| crystal | symmetry | case | method | calculated E_gap [eV] | expt. |
|---|---|---|---|---|---|
| ZnGeN₂ | R3̄m | -1.2% biaxial strain parallel to (0001) | PBE0@PBE | 2.73 | unstrained ZnGeN2 (beta-NaFeO2-type orthorhombic, Pna21): band gap 3.4 eV (powder, UV-vis diffuse reflectance) |
| zinc-blende BeTe | - | -1.6% biaxial strain parallel to (001) | HSEsol | 2.36 | unstrained BeTe (F-43m): band gap 2.8 eV (indirect) |